Within HSE, Rb2NiO2 in I4/mmm is found to have a volume of 23 Å³ per atom. When it is measured, the volume is 22.82 Å³/atom (diffraction).
BaMgAg2In in I-4m2 was studied in r²SCAN, where its resistivity at 300 K equals 22 μΩ cm.
Within GGA-PBEsol, Mg2NiAg3 in R-3m is found to have a formation energy of 0.0 eV per atom.
MgCu2GeTe4 in I-42m was studied in HSE, where its volume equals 29 Å³ per atom.
Within optB88-vdW, ZrGeO4 in I41/amd (-1% biaxial strain in the (001) plane) is found to have an energy relative to the unstrained cell of 2.569 meV/atom and a mean in-plane stress, positive in tension of -3.460 GPa.
Within HSE, BaMgAu2V2O8 in P-3 (on the lattice of BaMgAg2V2O8) (remark: without LO-TO splitting) is found to have a highest zone-center phonon frequency of 922 cm⁻¹.
In3Al2P3As2 in Imm2 was studied in r²SCAN, where its formation energy equals -0.5 eV per atom.
MgCd3O4 in P-43m (uniaxial [110] strain of -0.75%) was studied in MACE-MPA-0+D3(BJ) (machine-learned potential), where its lowest optical phonon at the zone centre (negative if imaginary) equals 71.83 cm⁻¹.
LaLu5Bi2O6 in Cm was studied in r²SCAN (remark: doubtful: the cell and its end members may not have kept one structure), where its energy of mixing from La3BiO3 and Lu3BiO3 in the C2/m structure equals 24.91 meV/atom.
Within WC, SrCaPd2O6 in Amm2 is found to have a calculated smallest direct gap of 0.738 eV.
Ti2P in P-62m was studied in MS-B86bl, where its volume equals 15 Å³ per atom.
Within HSE, CsInTe in P3m1 is found to have a calculated band gap of 1.5 eV.
WSi5C6 in P3m1 was studied in r²SCAN, where its volume equals 11 Å³ per atom.
Within PET-MAD-S 1.6+D3(BJ) (machine-learned potential), Na2LiP in P63/mmc is found to have a formation energy of -0.6 eV per atom.
Within PET-OMAD-S (machine-learned potential), GeSi3C3Sn in Pm (remark: without LO-TO splitting) is found to have a highest zone-center phonon frequency of 793 cm⁻¹.
Within r²SCAN, MgSe2 in Pnnm is found to have a bulk modulus of 54 GPa.
Within SG4, Ni3Ge in I4/mmm is found to have a resistivity times mean free path, ρλ (in the basal plane) of 11.71 10⁻¹⁶ Ω m² and a resistivity times mean free path, ρλ (along c) of 5.555 10⁻¹⁶ Ω m².
Within HSE12s, Pd5Sn in C2/m (-3% biaxial strain in the (010) plane) is found to have a density of states within about 0.2 eV of the Fermi level of 0.345 states/eV per atom, an energy relative to the unstrained cell of 15.39 meV/atom and a mean in-plane stress, positive in tension of -6.158 GPa.
Li3HF2 in Immm was studied in r²SCAN, where its volume equals 8 Å³ per atom.
MgHfN2 in R-3m was studied in B1WC, where its calculated smallest direct gap equals 3.531 eV.
Within r²SCAN, RuIrGe2 in Pmc21 is found to have a calculated band gap of 0.0 eV.
Within HSE, PbO2 (plumbic oxide) in C2/m (uniaxially strained by +3% along [010], zero transverse strain) (remark: doubtful) is found to have a calculated smallest direct gap of 0.842 eV.
MnAl2S2Se2 in P1 was studied in PBEsol+DMFT, where its calculated band gap equals 3.4 eV.
Ag2ZnPbSe4 in I-4 was studied in HISS+SOC, where its calculated smallest direct gap equals 0.456 eV.
Within GGA-PBEsol, Y2Ir2Zn in Immm is found to have a resistivity at 300 K of 27 μΩ cm.
Within GGA-PBEsol, NiAuIn2 in R3m (remark: without LO-TO splitting) is found to have a highest zone-center phonon frequency of 227 cm⁻¹.
InGa2AlAs4 in R3m was studied in vdW-DF, where its volume equals 27 Å³ per atom.
double perovskite Ba2ScTaO6 in Fm-3m was studied in r²SCAN+D3(BJ)-ATM, where its calculated smallest direct gap equals 3.643 eV. Experiment gives it a band gap of 4.66 eV (powder, diffuse reflectance).
Within HSE, KNa2P in Pmmn (-0.75% biaxial strain in the (001) plane) is found to have a longest distance from P to its first shell of neighbours of 2.934 Å and a strain normal to the (001) plane of 0.932 %.
Within optB88-vdW, Na5LiTePo2 in Imm2 is found to have a volume of 33 Å³ per atom.
Within SG4, Sc2GeSi2 in P4/mbm is found to have a volume of 17 Å³ per atom.
CdHgZn2Se4 in Cm (uniaxial [100] strain of -1%) was studied in HSE, where its lattice constant a equals 15.33 Å, its lattice constant b equals 4.189 Å, its lattice constant c equals 7.273 Å, its density equals 6.069 g/cm³, its mean distance to the nearest neighbour equals 2.519 Å and its shortest distance from Cd to its first shell of neighbours equals 2.633 Å.